Computed values

Within G0W0 from r2SCAN (with r2SCAN's spin-orbit coupling added), tetragonal TlSe (I4/mcm) is found to have a calculated minimum direct band gap (G0W0+SOC) of 1.34 eV and a calculated G0W0+SOC direct–fundamental gap difference of 0.42 eV.
Within r2SCAN meta-GGA, KNa2B3O6 (C2/c) is found to have a volumetric mass density of 2.47 g/cm^3, an E_compound − E_competing phases of 17 meV/atom and a cohesive energy of the solid of 5.65 eV/atom.
Within r2SCAN meta-GGA, trigonal ordered K0.5Li0.5InSb (P3m1) is found to have a calculated minimum vertical gap between the valence and conduction bands of 0.31 eV.
monoclinic RbBa2LuSi2O8 (C2/c) was studied in r2SCAN, at 300 K with vibrations, where its r2SCAN volume at 300 K including vibrational effects equals 15.66 Å³/atom.
orthorhombic Li2Hf3ON4 (Immm) was studied in r2SCAN meta-GGA, where its ΔEf equals -2.01 eV/atom.
Experimentally, LaIrSi (P213) has a band gap of 0 eV (a metal, no gap). cubic LaIrSi (P213) was studied in HSE06 hybrid DFT, where its calculated Eg equals 0.00 eV.
Within r2SCAN+rVV10, rhombohedral SnAs2Se4 (R-3m) is found to have a magnetic moment per atom of 0.00 Bohr magnetons per atom.
tetragonal Cu2TlIn6Bi (P4mm) was studied in r2SCAN with the coupling to phonons, where its linear specific heat coefficient at the r2SCAN level equals 18.17 mJ/(mol K²).
Within r2SCAN meta-GGA, LiAlTe2 (Pna21) is found to have a ΔEf of -0.85 eV/atom.
triclinic ordered K0.5Na0.5BeF3 (P1) was studied in r2SCAN+rVV10, where its E_compound − E_competing phases equals 27 meV/atom.
monoclinic LaSbO3 (P21/c) was studied in r2SCAN meta-GGA, where its ΔEf equals -2.61 eV/atom.
Within PBEsol, Reuss's bound at 300 K, hexagonal Hf3Mo2Ga3H (P63/mcm) is found to have a Reuss lower bound on the bulk modulus at T = 300 K from GGA-PBEsol of 163.2 GPa.
Sr2NI (R-3m) was studied in HSE06+D3, where its calculated Eg equals 2.81 eV.
Within r2SCAN meta-GGA, BaNb7O9 (P4/mmm) is found to have a volumetric mass density of 7.04 g/cm^3, an E_compound − E_competing phases of -3 meV/atom, a cohesive energy of the solid of 6.79 eV/atom and a DOS at EF of 0.21 per eV per atom.
Within r2SCAN, from the optical spectrum, cubic YPd2Sb (Fm-3m) is found to have a plasma frequency of the conduction electrons of 3.49 eV.
Pt3In5Bi (P3m1) was studied in r2SCAN+rVV10, where its magnetic moment per atom equals 0.00 Bohr magnetons per atom.
HfSI (P42/mmc) was studied in r2SCAN+rVV10, where its calculated Eg equals 0.00 eV.
Within the Bethe-Salpeter equation (on r2SCAN's bands), orthorhombic CrO3 (Ama2) is found to have a BSE binding energy of the lowest singlet exciton of 1.666 eV, a splitting between the lowest singlet and the lowest bright exciton of 0.000 meV, an E(first non-dark singlet) − E(S1) of 0.000 meV, a total oscillator strength of the lowest bright exciton of 0.18 per nm³, a lowest bright exciton oscillator strength for optimally polarised light of 0.5 per nm³ and a singlet–triplet exchange splitting of the lowest exciton of 529.0 meV.
rhombohedral KSnF3 (R3c) was studied in DFT (PBEsol), where its volumetric mass density equals 3.71 g/cm^3.
Within r2SCAN+U, trigonal Rb2LiCoF6 (P-3m1) is found to have a V/N of 14.5 Å³/atom.
Within G0W0 from r2SCAN, before the exciton, Bi2Br3Cl3 (P-3) is found to have a calculated Eg (G0W0, no excitonic correction) of 4.76 eV.
Hg3GeF6 (R-3m) was studied in r2SCAN meta-GGA, where its magnetic moment per atom equals 0.00 Bohr magnetons per atom.
Within r2SCAN+rVV10, monoclinic BS (C2/m) is found to have a V/N of 14.3 Å³/atom.
Within vdW-DF-cx, P-AuBr is found to have a magnetic moment per atom of 0.00 Bohr magnetons per atom.
cubic RbTaCl6 (F-43m) (temperature: 600, doping: 21) was studied in a relaxation time of 10 fs in r2SCAN, where its peak thermoelectric power factor (PF) for electrons at 600 K with a constant relaxation time of 10 fs equals 39.9 μW/(cm K²) and its peak thermoelectric power factor (PF) for holes at 600 K with a constant relaxation time of 10 fs equals 41.6 μW/(cm K²).
Within an optimally tuned hybrid with spin-orbit coupling, orthorhombic KBaInAs2 (Ima2) is found to have a calculated Eg of 1.92 eV.
Within phonons alone in PBEsol, at 300 K, cubic YMgPd2 (Fm-3m) is found to have a 300 K mean free path of conduction electrons of 7.0 nm.
Within r2SCAN meta-GGA, ScZr2S4 (Cmmm) is found to have a V/N of 19.8 Å³/atom.
Within r2SCAN+D4, tetragonal ThNBr (P4/nmm) is found to have a ΔEf of -2.27 eV/atom.
Within r2SCAN meta-GGA, monoclinic KPt5(CN)11 (C2) is found to have a V/N of 18.4 Å³/atom.
orthorhombic ScTaO2F4 (Amm2) was studied in r2SCAN+rVV10, where its ΔEf equals -3.69 eV/atom.
Lu2Au3 (I4/mmm) was studied in PBEsol with the coupling to phonons, where its linear specific heat coefficient equals 7.12 mJ/(mol K²).